First-principles data

GFN1-xTB (tight binding) predicts that GeSi3 in Fmm2 (-1% uniaxial strain along [001]) has an energy relative to the unstrained cell of 0.531 meV/atom and a uniaxial stress, positive in tension of -0.713 GPa.

DFT (PBE) predicts that GaAl2P3 in Cm has a volume of 21 Å³ per atom.

PET-MAD-S 1.6 (machine-learned potential) gives Mg<sub>2</sub>MoN<sub>2</sub>F in #187 (remark: without LO-TO splitting) a highest zone-center phonon of 646 cm⁻¹.

DFT (PBEsol) predicts that InF<sub>3</sub> in #167 (at 5 GPa) has a theoretical band gap of 4.2 eV. Experimentally, InF3 (R-3c) at ambient pressure has a band gap of 8.2 eV.

MACE-MPA-0 (machine-learned potential) gives Mg<sub>3</sub>Zn<sub>5</sub>S<sub>4</sub>Se<sub>4</sub> in #6 a volume of 23 Å³ per atom.

WC gives Al<sub>4</sub>B<sub>4</sub>Sb<sub>5</sub>As<sub>3</sub> in #156 a volume of 21 Å³ per atom.

MACE-MPA-0 (machine-learned potential) gives CsYTi<sub>2</sub>O<sub>6</sub> in #123 (at 2.5 GPa) a volume of 12 Å³ per atom.

DFT (PBEsol) predicts that Ga<sub>4</sub>Al<sub>2</sub>P<sub>3</sub>As<sub>3</sub> in #8 (+3% uniaxial strain along [010], other dimensions held) has a hole mass (harmonic mean over directions) of 0.174 m_e.

PET-OMat-S (machine-learned potential) gives Mg5S3Te2 in R3m a volume of 27 Å³ per atom.

PW91 predicts that VMoZn<sub>6</sub> in #123 has a density of states within about 0.2 eV of the Fermi level of 0.310 states/eV per atom.

HSE06 hybrid DFT gives a sheet of SnPt2Te6 an electron affinity of 4.3 eV.

r²SCAN+rVV10 gives Ge<sub>4</sub>SSe<sub>3</sub> in #9 a formation energy of -0.2 eV per atom.

DFT (PBEsol) gives cubic Cs3Sb in Fm-3m (-2.4% uniaxial strain along [110]) a volume of 46 Å³ per atom.

DFT (PBEsol) gives YBa2Cu3O7 in Pmmm a lattice constant a of 3.787 Å, a lattice constant b of 3.867 Å, a lattice constant c of 11.50 Å, a density of 6.568 g/cm³ and a mean distance to the nearest neighbour of 2.069 Å. In the lab, YBa2Cu3O7 (Pmmm) shows a = 3.816, b = 3.882, c = 11.655 Å (diffraction, on the paper's own axes) and a density of 6.39 g/cm³.

DFT (PBE) predicts that MgAu2Al in P63/mmc (-3% uniaxial strain along [0001], other dimensions held) (remark: doubtful) has an energy relative to the unstrained cell of 9.515 meV/atom.

DFT (PBEsol) gives BaAlS<sub>2</sub>F in #123 a bulk modulus of 82 GPa.

PET-OMat-S (machine-learned potential) predicts that WMo in Cmmm (+2% biaxial strain in the (010) plane, other dimensions held) has an energy relative to the unstrained cell of 23.47 meV/atom and a mean in-plane stress, positive in tension of 11.20 GPa.

MACE-MPA-0 (machine-learned potential) predicts that CaLa<sub>2</sub>HfO<sub>6</sub> in #14 (remark: without LO-TO splitting) has a highest zone-center phonon of 640 cm⁻¹.

MS2 predicts that Te in #221 (+0.75% biaxial strain in the (110) plane) has a volume of 31 Å³ per atom. Experiment gives unstrained Te (P3221) a volume of 33.77 Å³/atom (diffraction).

PET-OMat-S+D3(BJ) (machine-learned potential) predicts that WS<sub>2</sub> in #194 (+2% biaxial strain in the (0001) plane) has a lowest optical phonon at the zone centre (negative if imaginary) of 22.88 cm⁻¹.

DFT (PBEsol) predicts that HfGe<sub>2</sub>SiO<sub>8</sub> in #47 (+0.5% uniaxial strain along [001]) has a theoretical smallest direct gap of 1.518 eV.

DFT (PBE) gives CdHgZn<sub>2</sub>S<sub>4</sub> in #8 (-1.2% biaxial strain in the (010) plane) an electron effective mass of 0.11 electron masses.

DFT (PBE) predicts that Co<sub>3</sub>Pd in #187 has a volume of 12 Å³ per atom.

rigid-ion Morse (force field) gives ScAlO<sub>3</sub> in #161 a volume of 10 Å³ per atom. Experiment gives ScAlO3 (Pnma) a volume of 9.30 Å³/atom (283 K, diffraction).